DFT results

Ag₂PtF₆ in P3̄1m
functional: r2SCAN
magnetization M: 0.00 μB/atom

RuTaO₄ in I4₁md
functional: r2SCAN
average volume per atom: 11.2 A^3/atom

Na2LiBe2F7 in P-421m
functional: r2SCAN
average volume per atom: 11.3 A^3/atom
lab value: volume 11.63 Å³/atom (diffraction)

CaPbTi2O6 in Pmc21
functional: HSE06
remark: with spin-orbit coupling
decomposition energy (negative if stable): 35 meV atom⁻¹

ScIn₃S₆ in I4₁/amd, temperature: 900, bands: hse06, carriers: holes, doping: 19
functional: perturbation theory (r²SCAN)
electronic contribution to the dielectric constant as entered in AMSET: 6.4

hafnium carbodiimide (Hf(CN₂)₂) in Pbcn, (001) facet
functional: r2SCAN
VBM depth below vacuum: 6.31 eV

BaTl2Pb4 in C2/m
functional: r2SCAN
average volume per atom: 33.6 A^3/atom

cadmium carbodiimide (CdCN₂) in R3̄m
functional: r2SCAN
BTE-calculated LTC along the a axis at 300 K using r2SCAN: 5.53 W/(m·K)
lattice thermal conductivity along the b axis at 300 K (BTE, r2SCAN): 5.53 W/(m·K)
κph ∥ c (300 K, BTE, r2SCAN): 9.19 W/(m·K)
Λ at κ_cum/κL = 0.5 (r2SCAN phonon BTE, 300 K): 31.1 nm
average LTC at 300 K excluding isotope scattering, from r2SCAN Boltzmann transport calculations: 6.81 W/(m·K)
relative weight of four-phonon processes in the scattering of heat-conducting phonons at 300 K (r2SCAN Boltzmann transport): 23.0 %